First-principles data

Within GGA-PBEsol, trigonal Sn2Ge3Si3 in P3m1 (remark: without LO-TO splitting) is found to have a highest optical phonon frequency at Γ of 401 cm^-1.
Within GGA-PBEsol, tetragonal La2FeScO6 in P4/mmm (on the lattice of La2FeAlO6) is found to have a total magnetic moment per atom of 0.2 μB per atom.
Pb3CdTe4 in Imma was studied in r²SCAN, where its lattice parameter along the a axis equals 6.480 Å, its unit-cell parameter b equals 6.492 Å, its lattice constant c equals 25.37 Å, its crystallographic density D_x equals 7.745 g/cc, its mean distance to the closest neighbouring atom equals 3.092 Å and its shortest Pb–neighbor distance in the first coordination shell equals 3.134 Å.
rhombohedral Sc3LaO6 in R3 was studied in MACE-MPA-0 (machine-learned potential), where its formation enthalpy equals -3.6 eV per atom.
tetragonal MnPtCoPd in P4mm (on the lattice of MnFeCoPd) was studied in WC, where its total magnetic moment per atom equals 1.5 μB per atom.
rhombohedral TiVC2 in R-3m (-1% biaxial strain in the (11-20) plane) was studied in GGA-PBE, where its DOS near E_F (about ±0.2 eV) equals 0.412 states/eV per atom, its mean Fermi speed equals 4.100 10⁵ m/s, its E_strain equals 3.806 meV/atom and its mean in-plane normal stress in the tension-positive convention equals -6.375 GPa.
Within GGA-PBEsol, orthorhombic Co2Pd in Immm is found to have a d_max from Pd to its first coordination shell of 2.591 Å.
Within r2SCAN+rVV10, B2 RuAl in Pm-3m (-1% biaxial strain in the (001) plane) is found to have a DOS near E_F (about ±0.2 eV) of 0.741 states/eV per atom and a mean Fermi speed of 5.888 10⁵ m/s.
monoclinic Hf3SnO8 in P2/m was studied in revPBE, where its computed E_g^dir equals 3.155 eV.
monoclinic In7AlN8 in Pm (-1% biaxial strain in the (001) plane) was studied in r²SCAN, where its volume equals 15 Å³ per atom.
In the lab, unstrained MgO (periclase, Fm-3m) shows a shear modulus of 130.8 GPa (298 K). In the lab, unstrained MgO (rock-salt, Fm-3m) shows a Young's modulus of 300 GPa. wurtzite MgO (on the lattice of ZnO) was studied in GGA-PBEsol, where its directionally averaged hole effective mass (harmonic mean) equals 1.039 mₑ, its modulus of rigidity (Hill average) equals 49.01 GPa, its E_Hill equals 130.0 GPa, its elastic constant C11 equals 198.9 GPa and its elastic constant C12 equals 102.4 GPa.
Within GGA-PBE, orthorhombic LiCuZrS3 in Cmcm (remark: doubtful) is found to have a directionally averaged hole effective mass (harmonic mean) of 0.534 mₑ.
tetragonal VW in I41/amd (-4.5% biaxial strain in the (001) plane, other dimensions held) was studied in PET-MAD-S 1.6 (machine-learned potential), where its E_strain equals 90.86 meV/atom and its mean in-plane normal stress in the tension-positive convention equals -24.18 GPa.
PrMn3C2 in P6/mmm was studied in GGA-PBE (remark: doubtful), where its volume equals 11 Å³ per atom.
orthorhombic ZrGeO4 in Pmn21 (+3% biaxial strain in the (100) plane, other dimensions held) was studied in HSE06@PBE, where its computed E_gap equals 3.3 eV.
Within r²SCAN, cubic CaMgFeH6 in F-43m (remark: without LO-TO splitting) is found to have a highest optical phonon frequency at Γ of 1839 cm^-1.
Within GGA-PBEsol, rhombohedral SrLa2TiO6 in R32 (remark: doubtful) is found to have a directionally averaged hole effective mass (harmonic mean) of 3.789 mₑ.
Co3NiSi8 in C2/m (-1.2% uniaxial strain along [001]) was studied in GFN1-xTB (tight binding), where its E_strain equals 0.683 meV/atom and its uniaxial stress (tension positive) equals -1.404 GPa.
cubic Mg2VO4 in Fd-3m (spins ferromagnetic) was studied in LAK, where its maximum spin magnetic moment on a single atom equals 1.022 μ_B.
Within HSE03, hexagonal Y3TiO6 in P-62m (+2% biaxial strain in the (0001) plane) is found to have a computed E_gap of 0.0 eV.
Within GGA-PBEsol, monoclinic NiAuSn6Bi2 in P2 is found to have a formation enthalpy of -0.1 eV per atom.
tetragonal Mg3ZnO4 in P4/mmm was studied in GGA-PBEsol, where its bulk modulus K equals 167 GPa.
Within GGA-PBE, CoAg3 in P-6m2 (-2% biaxial strain in the (0001) plane) is found to have a DOS near E_F (about ±0.2 eV) of 0.676 states/eV per atom, a mean Fermi speed of 4.730 10⁵ m/s, a spin polarization near the Fermi level of -57.22 %, a maximum spin magnetic moment on a single atom of 1.797 μ_B and a mean in-plane normal stress in the tension-positive convention of -4.638 GPa.
Within GGA-PBEsol, HfTiMo2Si8 in Pm (+0.8% biaxial strain in the (100) plane) is found to have a DOS near E_F (about ±0.4 eV) of 0.421 states/eV per atom, an E_strain of 1.396 meV/atom and a mean in-plane normal stress in the tension-positive convention of 1.910 GPa.
Within GGA-PBE, orthorhombic InBPSb in Pmm2 (remark: doubtful) is found to have a mean Fermi speed of 6.403 10⁵ m/s.
rhombohedral Al2NP in R3m (+1% uniaxial strain along [1-100]) was studied in PET-OMAD-S (machine-learned potential), where its E_strain equals 0.723 meV/atom and its uniaxial stress (tension positive) equals 1.453 GPa.
In the lab, unstrained HfO2 (P21/c) shows a volume of 11.53 Å³/atom (diffraction). rutile HfO2 (+0.8% biaxial strain in the (001) plane) was studied in GGA-PBEsol, where its volume equals 12 Å³ per atom.
rhombohedral H2TaNbO6 in R-3 was studied in HSE, where its computed E_gap equals 3.4 eV.
Within MACE-MPA-0 (machine-learned potential), orthorhombic Co3Zn3As2 in Pmm2 is found to have a formation enthalpy of 0.1 eV per atom.
Measurements on SnO (P4/nmm) find a volume of 17.48 Å³/atom (diffraction). Within r2SCAN+rVV10, romarchite (SnO) is found to have a volume of 17 Å³ per atom.
Within MS2, tetragonal CaCdF4 in P4/mmm is found to have a directionally averaged hole effective mass (harmonic mean) of 2.027 mₑ.
tetragonal Zr3Ti3In2C2 in P-4m2 (+1.5% biaxial strain in the (001) plane) was studied in GGA-PBE, where its lattice parameter along the a axis equals 4.491 Å, its lattice constant c equals 8.747 Å, its crystallographic density D_x equals 6.315 g/cc, its mean distance to the closest neighbouring atom equals 2.382 Å, its shortest Zr–neighbor distance in the first coordination shell equals 2.245 Å and its d_max from Zr to its first coordination shell equals 2.265 Å.